Calculated properties

Formula  Space group  System  Method  Result  experiment
GaAs  -  under biaxial strain of -2% in the (001) plane  Tersoff (force field)  volume 22.0 Å3/atom  unstrained GaAs (F-43m): volume 22.59 Å³/atom (diffraction)
Al3PAs2  I-4m2  -  r2SCAN+D3(BJ)  theoretical minimum direct band gap 2.187 eV  -
1T-TiLiS2  -  under biaxial strain of +0.8% in the (11-20) plane  PET-MAD-S 1.6 (machine-learned potential)  volume 16.0 Å3/atom  unstrained TiLiS2 (P-3m1): volume 16.03 Å³/atom (diffraction)
CdTe  Cmc21  -  GGA-PBEsol  reciprocal of the direction-averaged inverse hole effective mass 0.164 m0; G_H 13.58 GPa; aggregate Young's modulus Y (VRH) 36.73 GPa; highest Gamma-point phonon wavenumber of the calculated cell 148.1 cm^-1; Poisson's ratio (Voigt–Reuss–Hill average) 0.352; speed of sound (longitudinal, polycrystalline) 3.199 km s⁻¹  CdTe (F-43m): hole mass 0.72 m_e, shear modulus 14.2 GPa, Poisson's ratio 0.4; CdTe (zincblende, F-43m): Young's modulus 37 GPa, longitudinal speed of sound 3.4 km/s (300 K)
TiPdGe  F-43m  at 5 GPa  GW (G₀W₀@PBE)  theoretical VBM–CBM gap 0.86 eV  -
ε-FeSi  P213  -  GGA-PBEsol  lattice parameter a 4.406 angstrom; volumetric mass density 6.518 g cm⁻³; average nearest-neighbor distance 2.260 angstrom; shortest bond length from Fe to its first coordination sphere 2.260 angstrom; maximum first-shell Fe–neighbour separation r_max 2.702 angstrom  a = 4.482 Å, density 6.09 g/cm³ (cubic, theoretical density)
Na2O  Fm-3m  under 5 GPa pressure  PET-OMAD-S (machine-learned potential)  bulk modulus B_0 68 GPa  Na2O (Fm-3m) at ambient pressure: bulk modulus 55.6 GPa (synchrotron powder X-ray diffraction in a diamond anvil cell)
Mg3In  P63/mmc  -  GGA-PBEsol  density of states within about 0.4 eV of the Fermi energy 0.417 states/eV per atom; G_H 13.71 GPa; aggregate Young's modulus Y (VRH) 37.15 GPa; single-crystal elastic constant C11 66.36 GPa; single-crystal elastic constant C12 32.73 GPa; single-crystal elastic constant C13 31.06 GPa  -